DFT results

Compound & Space group & Theory & Volume [Å³/atom] & experiment \\
\hline
Pb₃GeSn₂ & P3m1 & DFT (PBEsol) & 36 & - \\
Cs₃Cd₂PbF₉ & P3̄m1 & DFT (PBEsol) & 19 & - \\
Td-tantalum iridium tetratelluride & - & PET-OMat-S+D3(BJ) (machine-learned potential) & 25 & - \\
ScAlN2 & Pmm2 & DFT (PBEsol) & 10 & - \\
body-centered tetragonal elemental tin & I4/mmm & DFT (PBE) & 28 & volume 29.51 Å³/atom (diffraction) \\
Pt₃SiGe & Cmcm & DFT (PBE) & 16 & - \\
K₈SnPbI₁₂ & P2/m & DFT (PBEsol) & 40 & - \\
CoNiAl2 & P21 & MACE-MPA-0 (machine-learned potential) & 12 & - \\
Be3Mn & Pm-3m & DFT (PBEsol) & 8 & - \\
RhAl₃ & Pm3̄m & DFT (PBEsol) & 14 & - \\
Ge3N4 & I-43d & PET-OMat-S (machine-learned potential) & 12 & - \\
BiCl3 & Pm-3m & r2SCAN meta-GGA & 39 & BiCl3 (Pna21): volume 27.58 Å³/atom (diffraction) \\
Ru₂IrAg & Pmmm & PET-OMAD-S (machine-learned potential) & 14 & - \\
MgZn5S3Te3 & P31m & r2SCAN meta-GGA & 25 & - \\
InW & Pm3̄m & DFT-LDA & 17 & - \\
Al₆Ga₂Te₂Se₃S₃ & P3m1 & PBE+D3(BJ) & 25 & - \\
TiCo₃Al₂ & Pmma & DFT (PBE) & 12 & - \\
Ag2TaNbO6 & R3 & DFT (PBEsol) & 12 & - \\
hexagonal molybdenum monophosphide & - & r²SCAN+SOC & 14 & volume 14.35 Å³/atom (diffraction) \\
LaMn₂Si₂ & I4/mmm & DFT (PBE) & 17 & volume 18.03 Å³/atom (diffraction) \\
Al₆SbAs₄P & Cm & DFT (PBEsol) & 23 & - \\
TiTaSi₄ & F222 & r2SCAN meta-GGA & 14 & - \\
Ti₂Ag & I4/mmm & EAM (force field) & 18 & - \\
PtPdTe₄ & P2₁/c & DFT (PBE) & 26 & - \\
AgNaTiO₃ & C2/c & SevenNet-0 (machine-learned potential) & 14 & - \\
scheelite-type calcium molybdenum oxide & - & DFT (PBEsol) & 13 & volume 12.99 Å³/atom (298 K, diffraction) \\
4H-Ge & P63/mmc & DFT (PBE) & 24 & Ge (Fd-3m): volume 22.63 Å³/atom (298 K, diffraction) \\
Lu2ScAlO6 & R3 & DFT (PBEsol) & 12 & - \\
Cs₃SF & Pm3̄m & DFT (PBE) & 38 & - \\
CsCl-type ScCu & - & DFT-LDA & 16 & volume 17.26 Å³/atom (diffraction) \\
IrAuIn₄ & R3̄m & PET-MAD-S 1.6 (machine-learned potential) & 23 & - \\
TiPtSi₂ & Pmn2₁ & PET-MAD-S 1.6 (machine-learned potential) & 14 & - \\